{"compound": "tetragonal Al2SSe2", "space_group": "I41md, tetragonal", "system": "-3.6% uniaxial strain along [110]", "method": "GGA-PBEsol", "mean atomic volume [Å^3/atom]": 26.7}
{"compound": "tetragonal CuAg2Co2", "space_group": "I4mm, tetragonal", "method": "GGA-PBEsol", "mean atomic volume [Å^3/atom]": 13.2}
{"compound": "triclinic Pb5SnO8", "space_group": "P-1, triclinic", "method": "PBE0", "theoretical energy gap [eV]": 4.20}
{"compound": "tetragonal CrSn2Te2F2", "space_group": "P-4m2, tetragonal", "system": "+4.5% biaxial strain in the (001) plane", "method": "r2SCAN meta-GGA", "remark": "not the ground state", "average DOS within approximately ±0.4 eV of the Fermi level [states/eV per atom]": 0.527, "maximum atom-resolved spin moment [μ_B]": 3.814, "strain energy [meV per atom]": 18.47, "avg. in-plane stress (+ = tension) [GPa]": 2.603}
{"compound": "hexagonal Zn3Ga2RuLu3", "space_group": "P-62m, hexagonal", "system": "on the lattice of Sc3RuGa2Zn3", "method": "GGA-PBEsol", "average DOS within approximately ±0.2 eV of the Fermi level [states/eV per atom]": 0.828, "C11 [GPa]": 159.1, "C12 [GPa]": 92.20, "C13 [GPa]": 117.9, "C33 [GPa]": 157.6, "C44 [GPa]": 64.43}
{"compound": "cubic CoAu7", "space_group": "Fm-3m, cubic", "system": "on the lattice of Ir7Co", "method": "HSE03", "net spin moment [μB/atom]": 0.26}
{"compound": "tetragonal ordered In0.2Ga0.4Al0.4P", "space_group": "I-4m2, tetragonal", "system": "-4.5% biaxial strain in the (001) plane, other dimensions held", "method": "GGA-PBEsol", "theoretical E_g^dir [eV]": 1.165}
{"compound": "Al3PAs2", "space_group": "I-4m2", "method": "r2SCAN meta-GGA", "C13 [GPa]": 59.65, "C33 [GPa]": 123.7, "C44 [GPa]": 61.13, "polycrystalline Poisson's ratio ν (Hill average)": 0.256, "H_V (empirical estimate) [GPa]": 7.162, "longitudinal wave velocity of the polycrystalline aggregate [km s⁻¹]": 6.630}
{"compound": "Ti3MoSi4", "space_group": "Pm", "system": "-4.5% biaxial strain in the (001) plane", "method": "r2SCAN meta-GGA", "mean atomic volume [Å^3/atom]": 13.9}
{"compound": "orthorhombic SnIn2MgN4", "space_group": "Pmm2, orthorhombic", "method": "BLYP", "average DOS within approximately ±0.2 eV of the Fermi level [states/eV per atom]": 0.028}
{"compound": "trigonal ordered In0.25Al0.75Sb0.75As0.25", "space_group": "P3m1, trigonal", "method": "GGA-PBEsol", "VRH shear modulus G [GPa]": 25.81, "E_Hill [GPa]": 66.64, "C11 [GPa]": 89.15, "C12 [GPa]": 38.96, "C13 [GPa]": 28.14, "C33 [GPa]": 109.5}
{"compound": "rhombohedral TiMgBr6", "space_group": "R-3, rhombohedral", "method": "WC", "incompressibility [GPa]": 30}
{"compound": "cubic ordered Be3Cd0.5Hg0.5Te4", "space_group": "F-43m, cubic", "method": "HSE06 hybrid DFT", "mean atomic volume [Å^3/atom]": 25.4}
{"compound": "Ti5Co2", "space_group": "C2/c", "method": "HSEsol", "mean atomic volume [Å^3/atom]": 14.7}
{"compound": "monoclinic Ga4InCu2", "space_group": "C2/m, monoclinic", "system": "+1.5% biaxial strain in the (100) plane", "method": "SOGGA", "average DOS within approximately ±0.2 eV of the Fermi level [states/eV per atom]": 0.354, "avg. in-plane stress (+ = tension) [GPa]": 1.131}
{"compound": "NaBaVF6", "space_group": "P312", "system": "+1% biaxial strain in the (0001) plane", "method": "PBEsol+DMFT", "largest long-lived d-shell local moment in the paramagnetic state [μ_B]": 1.964, "largest instantaneous d-shell moment m_inst [μ_B]": 2.079}
{"compound": "Li2HgSiS3Se", "space_group": "Cc", "method": "PBEsol+D3(BJ)", "remark": "doubtful: it includes the strain energy of another functional's geometry", "E_rel (reference: Cm ordering, 67% unlike pairs) [meV per atom]": 9.743}
{"compound": "Cs2NaAgF6", "space_group": "Fm-3m", "method": "GGA-PBEsol", "formation energy from the elements [eV atom⁻¹]": -2.12}
{"compound": "Lu2AsTe", "space_group": "P-3m1", "method": "HSE06 hybrid DFT", "remark": "doubtful: it includes the strain energy of another functional's geometry", "formation energy from the elements [eV atom⁻¹]": -1.50}
{"compound": "monoclinic CdLi4N2", "space_group": "C2/m, monoclinic", "method": "DFT-LDA", "remark": "without LO-TO splitting", "ω_max(Γ) [1/cm]": 648}
{"compound": "orthorhombic ordered Mg0.5Cd0.5S0.75Se0.25", "space_group": "Cmm2, orthorhombic", "method": "GAM", "aggregate shear-wave velocity V_S [km s⁻¹]": 2.313, "Θ_D (elastic) [K]": 260.7}
{"compound": "cubic Fe2Ca6O", "space_group": "Fm-3m, cubic", "method": "r2SCAN meta-GGA", "remark": "doubtful: the run may have ended in a false, metastable or unconverged electronic or spin state", "formation energy from the elements [eV atom⁻¹]": -0.27}
{"compound": "Ga3B3As4Bi2", "space_group": "P3m1", "system": "+4.5% uniaxial strain along [11-20], other dimensions held", "method": "r2SCAN meta-GGA", "mean nearest-neighbour distance [Å]": 2.280, "min. Ga–1NN distance [Å]": 2.420}
{"compound": "Cu2HgTiS4", "space_group": "I-42m", "system": "+0.75% uniaxial strain along [100]", "method": "MS2", "theoretical E_g^dir [eV]": 0.617}
{"compound": "tetragonal Hf2Ge", "space_group": "I4/mcm, tetragonal", "method": "r2SCAN meta-GGA", "lattice parameter a [Å]": 6.596, "c [Å]": 5.294, "ρ [g cm⁻³]": 12.39, "mean nearest-neighbour distance [Å]": 2.764, "min. Ge–1NN distance [Å]": 2.647, "longest Ge–neighbour distance in the first coordination sphere [Å]": 2.823, "observed": "a = 6.596, c = 5.291 Å (polycrystal, X-ray powder diffraction)"}
{"compound": "orthorhombic Ag14IrCo", "space_group": "Cmmm, orthorhombic", "method": "GGA-PBEsol", "average DOS within approximately ±0.4 eV of the Fermi level [states/eV per atom]": 0.518, "spin polarisation near the Fermi level [%]": -34.58, "maximum atom-resolved spin moment [μ_B]": 1.770}
{"compound": "monoclinic NiIrMo", "space_group": "P21/m, monoclinic", "method": "SevenNet-l3i5 (machine-learned potential)", "remark": "doubtful: it relaxed to a cell whose proportions differ from the given one's by over 8%", "VRH shear modulus G [GPa]": 37.51, "E_Hill [GPa]": 107.6, "polycrystalline Poisson's ratio ν (Hill average)": 0.434, "longitudinal wave velocity of the polycrystalline aggregate [km s⁻¹]": 4.787, "aggregate shear-wave velocity V_S [km s⁻¹]": 1.631, "Θ_D (elastic) [K]": 231.2}
{"compound": "triclinic GaAl2Zn3Au3Zr3", "space_group": "P-1, triclinic", "method": "r2SCAN meta-GGA", "mean atomic volume [Å^3/atom]": 17.3}
{"compound": "tetragonal Al2Pd5Yb", "space_group": "I4/mmm, tetragonal", "method": "optB86b-vdW", "remark": "doubtful", "average DOS within approximately ±0.2 eV of the Fermi level [states/eV per atom]": 0.348}
{"compound": "fergusonite NbYO4", "space_group": "C2/c, monoclinic", "method": "TASK", "theoretical energy gap [eV]": 4.68, "observed": "band gap 4.55 eV (monoclinic fergusonite, powder, UV-vis diffuse reflectance)"}
{"compound": "rhombohedral NbTi2Hf2N5", "space_group": "R-3m, rhombohedral", "method": "r2SCAN+SOC", "remark": "doubtful: it includes the strain energy of another functional's geometry", "formation energy from the elements [eV atom⁻¹]": -1.75}
{"compound": "tetragonal W2PbSrO8", "space_group": "I-4, tetragonal", "method": "HSE06 hybrid DFT", "theoretical E_g^dir [eV]": 5.231, "direction-averaged hole mass m_h (harmonic mean) [m_0]": 2.171}